At the rev-vdW-DF2 level, CsCl-type ZrCo shows an E$_f$ of -0.3 eV atom⁻¹. In experiments on ZrCo (Pm-3m), the formation enthalpy is -71.6 kJ/mol (298 K, direct synthesis calorimetry). According to HSE06+D3, cubic RbBH$_4$ (space group F$\bar{4}$3m) has an E$_f$ of -0.5 eV atom⁻¹. In experiments on RbBH4 (face-centred cubic, Fm-3m), the formation enthalpy is -59 kcal/mol, or -0.426 eV/atom (298 K). According to PET-OMATPES (a learned potential that was trained on r²SCAN), at its own relaxed structure and not DFT's, B27 TiSi has an E$_f$ of -0.8 eV atom⁻¹. Measurements on TiSi (Pnma) find a formation enthalpy of -159 kJ/mol. At the r²SCAN, corrected for spin-orbit coupling level, cubic Li$_2$Pt$_3$B (space group P4$_3$32) shows an E$_f$ of -0.6 eV atom⁻¹. According to r²SCAN+rVV10, La$_2$Hf$_2$O$_7$ pyrochlore has an E$_f$ of -3.9 eV atom⁻¹. At the LDA+U level, rocksalt TmTe (space group Fm$\bar{3}$m) (4f electrons treated as valence) shows an E$_f$ of -1.6 eV atom⁻¹. At the HSE06, corrected for spin-orbit coupling level, cubic EuOs$_4$Sb$_{12}$ (space group Im$\bar{3}$) shows an E$_f$ of -0.2 eV atom⁻¹. At the DFT-PBEsol level, Heusler-type Mn$_3$Si shows an E$_f$ of -0.3 eV atom⁻¹. In the lab, Mn3Si (Fm-3m) shows a formation enthalpy of -25.6 kcal/mol (298 K). According to HSEsol, LiSrAl3N4 (space group P-1) has an E$_f$ of -1.3 eV atom⁻¹. According to rev-vdW-DF2, zabuyelite (Li$_2$CO$_3$) (space group C2/c) has an E$_f$ of -2.0 eV atom⁻¹. Experimentally, it has a formation enthalpy of -1200 kJ/mol (thermochemical compilation). According to PBE+D3, RbBO2 (space group R-3c) has an E$_f$ of -2.3 eV atom⁻¹. Experimentally, it has a formation enthalpy of -971 kJ/mol (298 K). According to r²SCAN+rVV10, antifluorite Mg$_2$Si has an E$_f$ of -0.2 eV atom⁻¹. In experiments on it, the formation enthalpy is -67 kJ/mol. At the PBE+D3 level, γ-Si$_3$N$_4$ shows an E$_f$ of -1.1 eV atom⁻¹. Measurements on it find a formation enthalpy of -776 kJ/mol (powder, oxide melt drop solution calorimetry). At the MS2 level, TlCl (space group Pm-3m) shows an E$_f$ of -1.0 eV atom⁻¹. Experimentally, it has a formation enthalpy of -1.07 eV/atom (298 K). At the r²SCANh level, orthorhombic Ba$_3$Tb$_2$P$_4$S$_{16}$ (space group Pbcn) shows an E$_f$ of -1.4 eV atom⁻¹. According to HSEsol, monoclinic Na$_2$In$_2$GeS$_6$ (space group Cc) has an E$_f$ of -0.9 eV atom⁻¹.